formula  symmetry  case  functional  remark  result  expt.
zircon-type LuVO4  I41/amd  (110) surface, 10.0 Å film  r2SCAN+rVV10  -  computed band gap 3.05 eV  LuVO4 (I41/amd): optical gap = 3.76 eV (at an unstated temperature, by optical absorption, on a single crystal)
monoclinic HfZr2TiTe8  No. 10  -  PBE+D3(BJ)  -  mean distance from Hf to its 6 nearest neighbours 2.863 Å; mean distance from Zr to its 6 nearest neighbours 2.867 Å  -
Zr2Sn2S7Se  P3m1  Sb substituting for Sn (site 1 of 2), 25% Sb  PBE+D3(BJ)  -  lattice constant a 3.666 Å; lattice constant c 23.37 Å; mean distance from the doped site to its 6 nearest neighbours 2.624 Å; change in volume per atom 0.420 %  -
monoclinic In2Al2N3As(010) surface  No. 8  7.0 Å film  DFT (LDA)  doubtful: it includes the strain energy of another functional's geometry  surface energy 1.00 J/m2  -
trigonal ZrTi2N3  No. 164  neutral v_N center (next to 3 Ti and 3 Zr), 24-atom cell  DFT-r2SCAN  -  density of states within about 0.4 eV of the Fermi level 0.413 states/eV per atom  -
cubic Si4Ge3C  No. 215  neutral v_Si center, 32-atom cell, from the pure elements  DFT (LDA)  -  defect formation energy 1.46 eV  -
rhombohedral RhPt  No. 166  neutral v_Rh center, 32-atom cell  DFT-r2SCAN  -  density of states within about 0.4 eV of the Fermi level 1.510 states/eV per atom  -
zinc-blende AlP  F-43m  -  DFT-r2SCAN  -  mean electron mass 0.32 m_e  -